DFT (r2SCAN) gives CsCu₂Br₃ (Cmcm) a V/N of 29.4 Å³ per atom. Experimentally, CsCu2Br3 (Cmcm) has a volume of 29.52 Å³/atom (diffraction).